Simulation summary

Experiment gives unstrained WO3 (P21/c) a volume of 13.24 Å³/atom (diffraction).
Task: estimate the DFT (LDA) result for cubic WO3 (under uniaxial strain of +0.8% in the [001] direction).
Answer: V/N 14 Å^3/atom

Task: estimate the DFT-PBEsol result for Ca4HfN4 (space group P-1) (-2% biaxial strain in the (100) plane).
Answer: E_strain 7.013 meV/atom and average in-plane normal stress (+ tensile, − compressive) -3.286 GPa

When unstrained MnAl (τ, P4/mmm) is measured, the ordered moment is 1.94 μB (for Mn).
Q: What does DFT-r2SCAN give for tau-MnAl (space group P4/mmm, No. 123) (constrained to the MnGa lattice)?
A: The density of states within about 0.2 eV of the Fermi energy is 0.515 states/eV per atom, the mean carrier speed at the Fermi energy is 5.303 10⁵ m/s, the spin polarisation in the vicinity of the Fermi level is -44.81 % and the maximum atom-resolved spin moment is 2.835 μB.

Task: estimate the BLYP result for In3GaBN5 (space group R3m) (remark: doubtful: the gap is so narrow that the bands may be inverted).
Answer: harmonic average of the effective mass of holes over crystal directions 0.123 m_0

Task: estimate the revTPSS result for YLuO3 (space group P3m1, No. 156).
Answer: V/N 13 Å^3/atom

Q: What does DFT (LDA) give for TiMo (space group Cmmm)?
A: The density of states within about 0.2 eV of the Fermi energy is 1.213 states/eV per atom and the mean carrier speed at the Fermi energy is 4.422 10⁵ m/s.

Task: estimate the DFT-PBEsol result for GaAl2P3 (space group P3m1) (on the lattice of GaAl2As3).
Answer: lowest Γ-point phonon frequency excluding acoustic modes (imaginary reported as negative) 88.26 cm-1, mean electronic dielectric constant ε_∞ 9.732 and n_∞ (orientational average) 3.120

Task: estimate the DFT-PBEsol result for RhCu (space group P-6m2, No. 187) (remark: doubtful).
Answer: net spin moment 0.2 μ_B/atom

Task: estimate the DFT-PBEsol result for YbZrWO6 (space group P4mm).
Answer: V/N 14 Å^3/atom

Task: estimate the PBEsol+D3(BJ) result for LiBeAs (space group P4/nmm, No. 129) (+0.75% (110) biaxial strain).
Answer: lowest Γ-point phonon frequency excluding acoustic modes (imaginary reported as negative) 111.7 cm-1

Q: What does bond-order (force field) give for ordered Cd0.5Zn0.5Te (space group Pmn2_1, No. 31)?
A: The V/N is 31 Å^3/atom.

Q: What does DFT-PBEsol give for GeSb2Te4 (space group I-4m2)?
A: The V/N is 31 Å^3/atom.